Calculated properties

We ran PBEsol on LuPd2Si2 (I4/mmm) and found that its volume is 16.3 Å³ per atom.

We ran SevenNet-l3i5 (machine-learned potential) on rhombohedral HfTi4N5 (R-3m, no. 166) and found that its volume is 10.0 Å³ per atom.

We ran PBE on LiCd (P-6m2) and found that its volume is 19.9 Å³ per atom.

When tetragonal Na2Zn2SiSe (P4mm, no. 99) (ε_biax = -1.5% in the (001) plane) is calculated with PBEsol, the volume is 20.0 Å³ per atom.

We ran PBEsol on cubic Zn3P2 (Pn-3m, no. 224) and found that its volume is 18.3 Å³ per atom. When Zn3P2 (P42/nmc) is measured, the volume is 18.59 Å³/atom (diffraction).

We ran SevenNet-l3i5+D3(BJ) (machine-learned potential) on ilmenite-type ZnSnO3 and found that its volume is 11.7 Å³ per atom.

We ran r2SCAN on orthorhombic OsRu3B8 (Amm2, no. 38) and found that its volume is 9.0 Å³ per atom.

When tetragonal LiInO2 (I41/amd, no. 141) (+2% axial strain in the [001] direction) is calculated with PET-OMAD-S (machine-learned potential), the volume is 11.1 Å³ per atom.

We ran MACE-MPA-0 (machine-learned potential) on tetragonal Na2Mg5Sn3 (I4/mmm, no. 139) (ε_biax = +1.5% in the (001) plane) and found that its volume is 26.5 Å³ per atom.

We ran PBE+U on EuZnBr4 (I41/a) and found that its volume is 31.0 Å³ per atom.

When tetragonal Co3Pt2Pd (P4/mmm, no. 123) (+0.8% axial strain in the [110] direction) is calculated with EAM (force field), the volume is 13.0 Å³ per atom.

We ran WC on orthorhombic TaTi3Si2Ge2 (Pmmm, no. 47) and found that its volume is 15.4 Å³ per atom.

When cubic RbW2O6 (Fd-3m, no. 227) (ε_biax = +1.6% in the (001) plane) is calculated with PET-OMAD-S (machine-learned potential), the volume is 15.6 Å³ per atom.

When fcc Ir (Fm-3m) is calculated with rSCAN, the volume is 14.2 Å³ per atom. Measurements on Ir (Fm-3m) find a volume of 14.15 Å³/atom (diffraction).

We ran CHGNet 0.3.0 (machine-learned potential) on trigonal NbSiC2 (P3m1, no. 156) and found that its volume is 12.3 Å³ per atom.

When trigonal Ti3Cr3C2N4 (P3m1, no. 156) is calculated with MACE-MPA-0 (machine-learned potential), the volume is 8.9 Å³ per atom.